Computed values

Mg₁₅Al₂N₂ (P3m1, trigonal) was studied in r2SCAN meta-GGA, where its atomic volume equals 20 A^3/atom.

When CuInTe2 (I-42d) is measured, the volume is 29.33 Å³/atom (diffraction). Within HSE06 hybrid DFT, CuInTe2 (I-42d) is found to have an atomic volume of 31 A^3/atom.

Within r2SCAN meta-GGA, Be₅PtTe₆ (P4₂/mmc, tetragonal) is found to have an atomic volume of 23 A^3/atom.

In experiments on LiGe (I41/a), the volume is 17.23 Å³/atom (293 K, diffraction). Within r2SCAN meta-GGA, LiGe (P4/mmm, tetragonal) is found to have an atomic volume of 15 A^3/atom.

Within HSE06 hybrid DFT, In₅Ta₅O₄(CN₂)F₂₀ (P4/nmm, tetragonal) is found to have an atomic volume of 21 A^3/atom.

Sc₄TiTaMo₄C₁₀ (R3̄m, rhombohedral) was studied in r2SCAN meta-GGA, where its atomic volume equals 11 A^3/atom.

ZrSn₂Se₄ (R3̄m, rhombohedral) was studied in r²SCAN+rVV10, where its atomic volume equals 28 A^3/atom.

Within r²SCAN+rVV10, CsIn2SbAs (Pmmn) is found to have an atomic volume of 34 A^3/atom.

Experimentally, CuNb3O8 (P21/c) has a volume of 11.67 Å³/atom (diffraction). CuNb₃O₈ (P1̄, triclinic) was studied in r2SCAN meta-GGA, where its atomic volume equals 14 A^3/atom.

Cu₄CdSn (P6̄m2, hexagonal) was studied in r2SCAN meta-GGA, where its atomic volume equals 15 A^3/atom.

Tb₃ZrS₆ (Pnnm, orthorhombic) was studied in r²SCAN+rVV10, where its atomic volume equals 21 A^3/atom.

As measured, MoO3 (Pnma) has a volume of 12.69 Å³/atom (diffraction). molybdenum(VI) oxide (P2₁2₁2₁, orthorhombic) was studied in HSE06 hybrid DFT, where its atomic volume equals 12 A^3/atom.

UWO6 (R-3) was studied in r²SCANh, where its atomic volume equals 15 A^3/atom.

K₄Pt (P4/mcc, tetragonal) was studied in r²SCAN+rVV10, where its atomic volume equals 49 A^3/atom.

Measurements on BaAg2S2 (P-3m1) find a volume of 23.97 Å³/atom (diffraction). Within HSE06+D3, BaAg₂S₂ (Pnma, orthorhombic) is found to have an atomic volume of 22 A^3/atom.

FePd₂ (I4/mmm, tetragonal) was studied in r2SCAN meta-GGA, where its atomic volume equals 14 A^3/atom.

Within r2SCAN meta-GGA, AgBe₃AlO₅ (P3̄m1, trigonal) is found to have an atomic volume of 8 A^3/atom.

Within r²SCAN+rVV10, GeClF₂ (I4/mcm, tetragonal) is found to have an atomic volume of 18 A^3/atom.

ZnAl₆Si₂ (C2/m, monoclinic) was studied in r²SCAN+rVV10, where its atomic volume equals 15 A^3/atom.

TiTa5C3N (P1) was studied in r2SCAN meta-GGA, where its atomic volume equals 12 A^3/atom.

Within DFT (PBEsol), Sc₄O₅ (I4/m, tetragonal) is found to have an atomic volume of 11 A^3/atom.

Within r2SCAN meta-GGA, CuBe₂BSe₄ (I4̄2m, tetragonal) is found to have an atomic volume of 17 A^3/atom.

Within r2SCAN meta-GGA, NiMn₃N₄ (Pm3̄m, cubic) is found to have an atomic volume of 9 A^3/atom.

Within HSE06 hybrid DFT, KLi2P9 (P1) is found to have an atomic volume of 25 A^3/atom.

Within r2SCAN meta-GGA, Ta₇Re₄B₄ (Immm, orthorhombic) is found to have an atomic volume of 13 A^3/atom.

indium monoselenide (P6̄m2, hexagonal) was studied in HSE06+D3, where its atomic volume equals 31 A^3/atom.

Within r2SCAN meta-GGA, L10 PtCd is found to have an atomic volume of 17 A^3/atom.

CsCo₄As₄ (Cmmm, orthorhombic) was studied in r2SCAN meta-GGA, where its atomic volume equals 24 A^3/atom.

K₄(O₂)Br₂ (I4/mmm, tetragonal) was studied in r²SCAN+rVV10, where its atomic volume equals 28 A^3/atom.

Ag₂ZnSiTe₄ (I4̄, tetragonal) was studied in HSE06 hybrid DFT, where its atomic volume equals 30 A^3/atom.

Within HSE06+D3, SrCaIn₄Sb₂As₂ (P2₁/m, monoclinic) is found to have an atomic volume of 29 A^3/atom.

BO (I-42d) was studied in r2SCAN meta-GGA, where its atomic volume equals 14 A^3/atom.